r²SCAN+U gives Sr3CoO5 (space group P-43m) a cell volume per atom of 16.6 Å3/atom.
r2SCAN gives CuMnP (space group P-62m) a cell volume per atom of 13.5 Å3/atom.
r²SCAN+rVV10 gives CaPb₄Te₅ (space group I4/mmm) a cell volume per atom of 33.9 Å3/atom.
r2SCAN gives B₆BeCr₂ (space group P6/mmm) a cell volume per atom of 7.6 Å3/atom.
r2SCAN predicts that Ra3MoO6 (space group C2/m) has a cell volume per atom of 18.0 Å3/atom.
r²SCAN+U gives FeTi2VO7 (space group P21/c) a cell volume per atom of 10.4 Å3/atom.
r²SCAN+rVV10 gives MgRuSn₄ (space group I4/mcm) a cell volume per atom of 21.4 Å3/atom. Experimentally, it has a volume of 21.21 Å³/atom (diffraction).
r2SCAN gives B₃V₂ (space group Cmcm) a cell volume per atom of 8.2 Å3/atom. Experimentally, B3V2 (Cmcm) has a volume of 8.41 Å³/atom (diffraction).
r²SCAN+rVV10 gives FeVF6 (space group P2/c) a cell volume per atom of 11.9 Å3/atom.
r2SCAN predicts that Sr2MnRuGe2 (space group P4/nmm) has a cell volume per atom of 23.6 Å3/atom.
r2SCAN gives KAuBr3 (space group C2/m) a cell volume per atom of 33.0 Å3/atom.
r2SCAN gives KO₄OsSr (space group P4/nmm) a cell volume per atom of 14.2 Å3/atom.
r2SCAN gives NaO₆ReSr₂ (space group P2₁/c) a cell volume per atom of 13.5 Å3/atom.
r2SCAN gives Al₄FeGe₂Th₂ (space group I4/mmm) a cell volume per atom of 19.9 Å3/atom.
PBE predicts that B₅LiTaW₃ (space group P-1) has a cell volume per atom of 10.4 Å3/atom.
r²SCAN+rVV10 gives Al₂Mg₂S₃Te₂ (space group C2) a cell volume per atom of 26.2 Å3/atom.
r²SCAN+U+rVV10 predicts that vanadium(III) oxyfluoride (space group Pmn2₁) has a cell volume per atom of 10.9 Å3/atom.
r2SCAN gives GdZnAl (space group P63mc) a cell volume per atom of 21.1 Å3/atom.
r²SCAN+rVV10 gives LiNa₄Te₃ (space group I4/mcm) a cell volume per atom of 26.2 Å3/atom.
r²SCAN+rVV10 predicts that NaZn(CO₃)(OH) (space group Pc) has a cell volume per atom of 10.3 Å3/atom.
r2SCAN predicts that Br₆Cl₁₄Cs₁₀Cu₉ (space group Imm2) has a cell volume per atom of 31.4 Å3/atom.
r2SCAN predicts that potassium tetraperoxoniobate(V) (space group I-42m) has a cell volume per atom of 15.0 Å3/atom.
r2SCAN predicts that Ir₃Sc (space group P4/mmm) has a cell volume per atom of 15.1 Å3/atom.
r²SCAN+U predicts that Ca2TaVO6 (space group P21/m) has a cell volume per atom of 11.7 Å3/atom.